In3P2Sb in I-4m2 | SevenNet-l3i5 (machine-learned potential) | shear modulus (Hill average): 23.77 GPa | Young's modulus (Hill average): 60.99 GPa | elastic constant C11: 78.59 GPa | elastic constant C12: 24.18 GPa | elastic constant C13: 34.86 GPa | elastic constant C33: 77.49 GPa
potassium sodium scandium fluoride K₂NaScF₆ in #123, P4/mmm order with 67% unlike pairs | GGA-PBE | theoretical band gap: 5.03 eV
TaSiC₂ in #6, -2% biaxial strain in the (001) plane | DFT-LDA | volume: 11.5 Å³ per atom
Al5InGa2P2As6 in Pm | PET-MAD-S 1.6 (machine-learned potential) | volume: 22.9 Å³ per atom
titanium niobium nitride TiNbN₂ in #123, -0.75% biaxial strain in the (001) plane | PET-MAD-S 1.6 (machine-learned potential) | energy relative to the unstrained cell: 2.329 meV/atom | mean in-plane stress, positive in tension: -4.981 GPa
indium aluminum antimonide InAlSb₂ in #160, on the lattice of GaAlSb2 | PET-OMat-S (machine-learned potential) | elastic constant C44: 14.13 GPa | Poisson's ratio (Hill average): 0.375 | longitudinal speed of sound in a polycrystal: 4.089 km/s | transverse speed of sound in a polycrystal: 1.829 km/s | elastic Debye temperature: 197.4 K
Ta3N5 in Imm2, +1.5% biaxial strain in the (001) plane | PET-OMAD-S+D3(BJ) (machine-learned potential) | energy relative to the unstrained cell: 8.142 meV/atom | mean in-plane stress, positive in tension: 7.588 GPa
Ti₄CN₃ in #65, -1% biaxial strain in the (001) plane | GGA-PBEsol | density of states within about 0.2 eV of the Fermi level: 0.352 states/eV per atom | energy relative to the unstrained cell: 3.858 meV/atom | mean in-plane stress, positive in tension: -6.410 GPa
LaLuAl2O6 in Imm2, -1% biaxial strain in the (100) plane | GGA-PBE (remark: doubtful) | hole mass (harmonic mean over directions): 1.788 m_e
sodium chromium cobalt oxide NaCr₄Co₃O₁₂ in #204 | PBE+U | volume: 10.0 Å³ per atom
K₃Cl₂Br in #164, -2% biaxial strain in the (0001) plane | SCAN | mean electron mass: 0.39 electron masses
Cu3Au-type ZrIr₃, +1% biaxial strain in the (001) plane | GGA-PBE | density: 17.45 g/cm³ | mean distance to the nearest neighbour: 2.813 Å | shortest distance from Ir to its first shell of neighbours: 2.813 Å | longest distance from Ir to its first shell of neighbours: 2.841 Å | strain normal to the (001) plane: -1.004 %
Si₆Ge₅Sn in #156, -2% uniaxial strain along [0001] | GGA-PBEsol | theoretical band gap: 0.00 eV
Nb6Fe16Si7 in Fm-3m | GGA-PBE | energy of formation: -0.44 eV per atom
barium gallium arsenide BaGa₂As₂ in #14, -4.5% biaxial strain in the (010) plane | PET-OMAD-S (machine-learned potential) | volume: 23.8 Å³ per atom [experiment: unstrained BaGa2As2 (P21/c): volume 25.62 Å³/atom (200 K, diffraction)]
tin silicide SnSi₂ in #156 | GGA-PBEsol | elastic constant C44: 38.04 GPa | Poisson's ratio (Hill average): 0.251 | Vickers hardness (empirical estimate): 6.180 GPa | longitudinal speed of sound in a polycrystal: 5.582 km/s | transverse speed of sound in a polycrystal: 3.220 km/s | elastic Debye temperature: 366.4 K